Simulation summary

According to MACE-MPA-0 (machine-learned potential), TiVCN in P4mm (remark: without LO-TO splitting) has a highest Γ-point phonon frequency of 618 cm^-1.

According to DFT-PBEsol, Ca$_{3}$MgPBiI$_{2}$ in Pm (remark: without LO-TO splitting) has a highest Γ-point phonon frequency of 278 cm^-1.

At the DFT-PBEsol level, YSrNO in P4/mmm (remark: without LO-TO splitting) shows a highest Γ-point phonon frequency of 423 cm^-1.

At the MACE-MPA-0 (machine-learned potential) level, TaRh5 in Cmmm (remark: without LO-TO splitting) shows a highest Γ-point phonon frequency of 204 cm^-1.

At the DFT-HSE06 level, AgNaK$_{2}$F$_{6}$ in Fm$\bar{3}$m (remark: doubtful: the cells may be in different spin or electronic states, so their differences needn't come from the stated change; without LO-TO splitting) shows a highest Γ-point phonon frequency of 468 cm^-1.

Experimentally, Br (Cmce) has a highest zone-centre phonon of 301 cm⁻¹ (Raman spectroscopy). At the CHGNet 0.3.0+D3(BJ) (machine-learned potential) level, bromine (Br) in I4/m (remark: doubtful: it relaxed to a cell whose proportions differ from the given one's by over 8%; without LO-TO splitting) shows a highest Γ-point phonon frequency of 279 cm^-1.

According to DFT-PBEsol, L12 Ni3Sn in Pm-3m (-0.8% uniaxial strain along [001]) (remark: without LO-TO splitting) has a highest Γ-point phonon frequency of 266 cm^-1.

According to MACE-MPA-0 (machine-learned potential), SnAuCo in I4/mmm (remark: without LO-TO splitting) has a highest Γ-point phonon frequency of 184 cm^-1.

At the PET-OMat-S (machine-learned potential) level, Mo$_{4}$W$_{3}$Ta in Pmmm (remark: without LO-TO splitting) shows a highest Γ-point phonon frequency of 256 cm^-1.

According to DFT-r2SCAN, TiRhZn in C2/c (remark: without LO-TO splitting) has a highest Γ-point phonon frequency of 286 cm^-1.

According to DFT-r2SCAN, In$_{3}$ZnAsTe$_{4}$ in P1 (remark: without LO-TO splitting) has a highest Γ-point phonon frequency of 218 cm^-1.

At the SevenNet-0 (machine-learned potential) level, Pd$_{5}$CuAs in P4/mmm (remark: without LO-TO splitting) shows a highest Γ-point phonon frequency of 207 cm^-1.

At the DFT-HSE06 level, SnCuAgSc in F$\bar{4}$3m (remark: without LO-TO splitting) shows a highest Γ-point phonon frequency of 205 cm^-1.

According to DFT (LDA), BSi2As in I-42d (+0.5% biaxial strain in the (100) plane) (remark: without LO-TO splitting) has a highest Γ-point phonon frequency of 747 cm^-1.

According to DFT-r2SCAN, GaNbTiHf in P4mm (remark: without LO-TO splitting) has a highest Γ-point phonon frequency of 249 cm^-1.

According to PET-OMat-S (machine-learned potential), SnY$_{2}$MgN$_{4}$ in I$\bar{4}$2m (remark: without LO-TO splitting) has a highest Γ-point phonon frequency of 582 cm^-1.

According to DFT-r2SCAN, MnInNO in Pmc21 (remark: not the ground state; without LO-TO splitting) has a highest Γ-point phonon frequency of 556 cm^-1.

According to DFT-r2SCAN, SnLa$_{2}$PbO$_{6}$ in R3 (remark: without LO-TO splitting) has a highest Γ-point phonon frequency of 577 cm^-1.

At the DFT-PBEsol level, Cu2SiS2Te in Imm2 (at 12 GPa) (remark: without LO-TO splitting) shows a highest Γ-point phonon frequency of 583 cm^-1.

According to GAM, CrSn4 in Im-3m (on the lattice of CrAl4) (remark: without LO-TO splitting) has a highest Γ-point phonon frequency of 461 cm^-1.

At the DFT-r2SCAN level, Na2CaHfTe4 in P2/m (at 2 GPa) (remark: without LO-TO splitting) shows a highest Γ-point phonon frequency of 221 cm^-1.

According to HSE12s, layered LiMoO2 in R-3m (at 6 GPa) (remark: without LO-TO splitting) has a highest Γ-point phonon frequency of 719 cm^-1.

According to DFT-PBEsol, ordered Hf$_{0.25}$Zr$_{0.75}$O$_{2}$ in P2/m (remark: without LO-TO splitting) has a highest Γ-point phonon frequency of 773 cm^-1.

According to DFT-PBEsol, CsCl-type ruthenium aluminide (ε$_{biax}$ = +1.5% in the (110) plane) (remark: without LO-TO splitting) has a highest Γ-point phonon frequency of 325 cm^-1.